First-principles data

[optB88-vdW] orthorhombic Ag5CdSn2 (Pmm2): DOS within ~0.2 eV of EF = 0.254 states/eV per atom
[DFT (LDA)] CoNi2Cu3 (Pmmm): DOS within ~0.2 eV of EF = 0.855 states/eV per atom, spin polarisation in the vicinity of the Fermi level = -54.50 %, maximum local spin moment = 1.659 μ_B
[DFT-PBE] Al (Fm-3m), started as I4/mmm: DOS within ~0.2 eV of EF = 0.385 states/eV per atom, average band velocity magnitude at EF = 14.84 10⁵ m/s, Voigt–Reuss–Hill shear modulus = 32.95 GPa, Hill-averaged Young's modulus = 86.78 GPa, elastic modulus C11 = 116.3 GPa, elastic modulus C12 = 60.31 GPa; vs measured: shear modulus = 25 GPa (fcc, 298 K), Young's modulus = 68.9 GPa (fcc), C11 = 106.8 GPa (single crystal, 300 K), C12 = 60.7 GPa (fcc, 298 K)
[AM05] hexagonal Hg2AsF (P-6m2): DOS within ~0.2 eV of EF = 0.277 states/eV per atom, average band velocity magnitude at EF = 5.849 10⁵ m/s
[DFT-PBEsol] monoclinic CoNi3GeSi3 (Pm), at 6 GPa: DOS within ~0.2 eV of EF = 0.264 states/eV per atom
[DFT-PBE] trigonal CoNiCuAl3 (P3m1): DOS within ~0.2 eV of EF = 0.407 states/eV per atom
[DFT (LDA)] monoclinic MnMoGe2 (P2_1), (001) plane strained biaxially by +1%: DOS within ~0.2 eV of EF = 0.696 states/eV per atom, spin polarisation in the vicinity of the Fermi level = 2.26 %, maximum local spin moment = 2.311 μ_B
[DFT (LDA)] tetragonal NiSe (P4/nmm): DOS within ~0.2 eV of EF = 1.130 states/eV per atom, average band velocity magnitude at EF = 3.023 10⁵ m/s
[PBE+D3(BJ)] tetragonal PtSb2 (I4/mmm): DOS within ~0.2 eV of EF = 0.436 states/eV per atom, average band velocity magnitude at EF = 7.488 10⁵ m/s
[revPBE] ZrIrSi2 (Pmn21): DOS within ~0.2 eV of EF = 0.418 states/eV per atom
[DFT-PBE] gamma′-Fe3PdN: DOS within ~0.2 eV of EF = 0.806 states/eV per atom, spin polarisation in the vicinity of the Fermi level = -70.06 %, Voigt–Reuss–Hill shear modulus = 86.24 GPa, Hill-averaged Young's modulus = 225.8 GPa, elastic modulus C11 = 326.9 GPa, elastic modulus C12 = 132.6 GPa
[vdW-DF2] tetragonal TiWZn6 (P4/mmm), (001) plane strained biaxially by +3%: DOS within ~0.2 eV of EF = 0.446 states/eV per atom, E_strained − E_unstrained = 11.60 meV atom⁻¹, mean in-plane stress σ∥ (positive = tensile) = 4.599 GPa
[DFT-PBE] tetragonal Mn6ZnGeC2 (P4/mmm), +1.5% strain along [001], no Poisson relaxation: DOS within ~0.2 eV of EF = 0.740 states/eV per atom, spin polarisation in the vicinity of the Fermi level = -40.27 %, maximum local spin moment = 1.684 μ_B
[DFT-PBE] orthorhombic Cd3PBi (Cmme) (remark: doubtful): DOS within ~0.2 eV of EF = 0.329 states/eV per atom
[revTPSS] monoclinic PtPdNi2Ge4 (Pm), under +4.5% shear between [100] and [010]: DOS within ~0.2 eV of EF = 0.347 states/eV per atom
[r2SCAN+rVV10] GeHg2SnO5 (P3m1), at 1.5 GPa: DOS within ~0.2 eV of EF = 0.157 states/eV per atom